Computed values

Ga8As7P (P3m1), -0.8% equibiaxial strain in (0001) by PBEsol → V/N 22.0 Å³/atom
ZrMoO4F2 (Pmmm) by PBE → V/N 16.1 Å³/atom
Au2Cu2In3Sn (Pmm2), -1% equibiaxial strain in (010) by PET-OMat-S (machine-learned potential) → V/N 20.2 Å³/atom
Mg3H4O5 (P-3m1) by SevenNet-l3i5+D3(BJ) (machine-learned potential) → V/N 8.3 Å³/atom
fcc Ir (Fm-3m), at 1.5 GPa by MEAM (force field) → V/N 14.1 Å³/atom; vs experiment: Ir (Fm-3m) at ambient pressure: volume = 14.15 Å³/atom (diffraction)
HgInGaSe4 (Aem2) by PBEsol → V/N 26.5 Å³/atom
HfTaN2 (P-6m2), ε_[0001] = +1.5%, uniaxial by PBE → V/N 11.1 Å³/atom
HfC (P63mc) by PBE → V/N 15.7 Å³/atom
MgCd3S2Se2 (Amm2), -1.2% equibiaxial strain in (010) by SevenNet-0 (machine-learned potential) → V/N 26.9 Å³/atom
wurtzite ZnO (P63mc) by PBE → V/N 12.4 Å³/atom; vs experiment: volume = 11.90 Å³/atom (293 K, diffraction)
RbLaS2 (R-3m), +2% equibiaxial strain in (0001) by PBE → V/N 31.9 Å³/atom; vs experiment: unstrained RbLaS2 (R-3m): volume = 30.54 Å³/atom (293 K, diffraction)
Ag2PbAsI (P3m1), -1.5% equibiaxial strain in (0001) by MACE-MPA-0 (machine-learned potential) → V/N 29.1 Å³/atom